First-principles data

Q: What does SCAN give for a (110)-oriented film of copper gallium telluride (CuGaTe2) (~8 Å thick)?
A: The electron affinity χ is 3.91 eV.

Task: estimate the PET-OMat-S (machine-learned potential) result for Al substituting for Zn in La2PdZn (P21/m) (1 in 8).
Answer: energy of substitution 0.03 eV

Task: estimate the r2SCAN result for the neutral point defect V_Zr (site 2 of 2) in a sheet of HfS3Se3Zr2 (cell size N_atoms = 27) (remark: doubtful).
Answer: electron affinity χ 4.89 eV

Task: estimate the PBEsol result for As substituting for S (3-fold site) in Ir3S8 (R-3) (1 in 24).
Answer: D(E) averaged from about 0.4 eV below to about 0.4 eV above E_F 0.238 states/eV per atom

Q: What does HSE06 give for the (100) surface of Mn2Ge (I4/mmm) (8.8 Å film)?
A: The work function Φ is 3.99 eV.

Q: What does PBEsol+SOC give for dicobalt boride (Co2B) (I4/mcm)?
A: The D(E) averaged from about 0.4 eV below to about 0.4 eV above E_F is 1.060 states/eV per atom, the highest spin moment of any atom is 0.995 μB and the magnitude of the largest atomic orbital magnetic moment is 0.036 μB.
Experiment gives Co2B (I4/mcm) an ordered moment of 0.81 μB (single crystal, for Co, magnetometry).

Q: What does r2SCAN+D3(BJ)+SOC give for a (101)-oriented Al4Ir5Mo surface (P4/mmm) (film 11.4 angstroms in thickness)?
A: The work function Φ is 4.00 eV.

Task: estimate the PBEsol result for a (100)-oriented CuGaO3SSr2 surface (P4/nmm) (film 5.8 angstroms in thickness).
Answer: calculated band gap 0.00 eV
In experiments on bulk CuGaO3SSr2 (P4/nmm), the band gap is 2.43 eV (powder, diffuse reflectance).